{"formula": "Ir5MgY2B2", "sg": "P4/mbm", "xc": "r²SCAN", "maximum ρλ over the transport axes [×10⁻¹⁶ Ω m²]": 23.8}
{"formula": "NpSr2Cs3O6", "sg": "C2/m", "xc": "r²SCAN+U", "ΔH_f [eV/atom]": -2.61}
{"formula": "Sn2KBr5", "sg": "I4/mcm", "xc": "r²SCAN+rVV10", "energy separation between the two highest valence bands [eV]": 0.01}
{"formula": "Cu9Ta16O48", "sg": "Fmmm", "xc": "r²SCAN+U", "average partial charge on copper by Bader partitioning [e]": 1.15, "average partial charge on tantalum by Bader partitioning [e]": 3.06, "average partial charge on oxygen by Bader partitioning [e]": -1.24}
{"formula": "Fe3Cr3GeAs2", "sg": "P-62m", "xc": "r²SCAN", "Im ε_inter at ħω = 0.5 eV": 35, "Im ε_inter at ħω = 0.75 eV": 27, "Im ε_inter at ħω = 1 eV": 20, "Im ε_inter at ħω = 1.25 eV": 15, "Im ε_inter at ħω = 1.5 eV": 16, "Im ε_inter at ħω = 2 eV": 16}
{"formula": "ZnBa2SbSe5", "sg": "Cmc21", "xc": "r²SCAN+rVV10", "per-atom electron population of the occupied Ba(5p) states": 6.0, "DOS-weighted average of E − E_F over occupied Ba 5p states [eV]": -12.39, "per-atom electron population of the occupied Zn(3d) states": 10, "DOS-weighted average of E − E_F over occupied Zn 3d states [eV]": -6.36, "per-atom electron population of the occupied Sb(5s) states": 1.8, "DOS-weighted average of E − E_F over occupied Sb 5s states [eV]": -9.04}
{"formula": "C14H18N2S6", "sg": "P-1", "xc": "r²SCAN+rVV10", "calculated direct band gap [eV]": 1.12}
{"formula": "Mn2CsF6", "sg": "Imma", "xc": "r²SCAN+U", "saturation magnetization [T]": 0.70}
{"formula": "Ba3Gd2MoO9", "sg": "C2/c", "xc": "r²SCAN", "magnitude of e²qQ/h at the Mo site [MHz]": 1.02, "highest NQR transition frequency for Mo [MHz]": 0.281}
{"formula": "Zn3Pt2Zr2", "sg": "C2/m", "xc": "r²SCAN", "DOS at E_F [per eV per atom]": 0.46}
{"formula": "Rb4OICl", "sg": "Cmcm", "xc": "r²SCAN+rVV10", "per-atom electron population of the occupied Cl(3p) states": 5.8, "normalized first moment of the occupied Cl 3p projected density of states about the VBM [eV]": -4.16}
{"formula": "Fe3N (triiron nitride)", "sg": "C2221", "expt.": "Fe3N (P6322): volume = 10.58 Å³/atom (diffraction)", "xc": "r²SCAN", "volume [Å^3/atom]": 10.5}
{"formula": "RhNiLaAsP", "sg": "P4/nmm", "xc": "r²SCAN", "principal component of the electric field gradient at the lanthanum site [×10²¹ V/m²]": 0.05, "EFG asymmetry parameter η at the La site": 0.00, "magnitude of e²qQ/h at the La site [MHz]": 0.260, "highest NQR transition frequency for La [MHz]": 0.056, "principal component of the electric field gradient at the nickel site [×10²¹ V/m²]": -0.55, "EFG asymmetry parameter η at the Ni site": 0.00}
{"formula": "Ni2CoP2O8", "sg": "P21", "xc": "r²SCAN+U", "ΔH_f [eV/atom]": -2.01}
{"formula": "InTe (indium monotelluride)", "sg": "R-3m", "expt.": "InTe (I4/mcm): bulk modulus = 28.7 GPa (high-pressure diffraction)", "xc": "r²SCAN+rVV10", "slope of E_g versus pressure [meV/GPa]": -146, "calculated dE_g/d ln V [eV]": 3.16, "calculated logarithmic volume derivative of the minimum direct bandgap [eV]": -0.85, "incompressibility K [GPa]": 21.7}
{"formula": "Cr4W3V2", "sg": "P-3m1", "xc": "r²SCAN", "unscreened plasma frequency [eV]": 4.18, "root-mean-square Fermi velocity [×10⁵ m/s]": 4.37, "interconnect figure of merit ρλ [×10⁻¹⁶ Ω m²]": 14.3, "ħω_p,min [eV]": 3.55, "maximum plasma energy ħω_p [eV]": 4.46, "best-axis ρλ [×10⁻¹⁶ Ω m²]": 12.7}
{"formula": "Ag2CeSi2", "sg": "I4/mmm", "xc": "r²SCAN", "per-atom electron population of the occupied Ce(5d) states": 2.3, "DOS-weighted average of E − E_F over occupied Ce 5d states [eV]": -2.77, "per-atom electron population of the occupied Ce(4f) states": 1.1, "DOS-weighted average of E − E_F over occupied Ce 4f states [eV]": -0.56, "per-atom electron population of the occupied Ag(4d) states": 9.7, "DOS-weighted average of E − E_F over occupied Ag 4d states [eV]": -5.64}
{"formula": "Cs2NpSnS4", "sg": "P2/m", "xc": "r²SCAN+rVV10 shifted to the HSE06 gap", "refractive index n for 589 nm light polarised at 31° to the c axis": 2.45, "refractive index at 589 nm for light polarized along b": 2.64, "n (λ = 589 nm, E at 15° to a)": 2.75}
{"formula": "Pd6FeZr", "sg": "P4/mmm", "xc": "r²SCAN", "mean imaginary dielectric constant ε₂ due to interband transitions at wavelengths of 800 to 2500 nm": 30}
{"formula": "CrNiSbO6", "sg": "P42nm", "xc": "r²SCAN+U", "E_hull [meV per atom]": 122, "crystal density [g cm⁻³]": 5.90, "E_form (SOC) [eV/atom]": -1.551}
{"formula": "Sr9CaSi6", "sg": "I4/m", "xc": "r²SCAN", "shear modulus G [GPa]": 24.7, "elastic modulus (E) [GPa]": 59.9, "Poisson's ratio": 0.21, "crystal density [g cm⁻³]": 3.25, "incompressibility K [GPa]": 34.7, "universal anisotropy index A^U": 0.27}
{"formula": "Np3Cs4Si4O17", "sg": "C2/m", "xc": "r²SCAN", "m_e* [m_e]": 6.20}
{"formula": "AlZn2Pd4Sr", "sg": "R-3m", "xc": "r²SCAN", "unscreened plasma frequency [eV]": 5.47, "root-mean-square Fermi velocity [×10⁵ m/s]": 6.57, "interconnect figure of merit ρλ [×10⁻¹⁶ Ω m²]": 12.1, "ħω_p,min [eV]": 3.96, "maximum plasma energy ħω_p [eV]": 6.09, "best-axis ρλ [×10⁻¹⁶ Ω m²]": 9.50}
{"formula": "ordered Sn0.8Ge0.2Te", "sg": "I4", "xc": "r²SCAN+rVV10", "ΔH_f [eV/atom]": -0.23}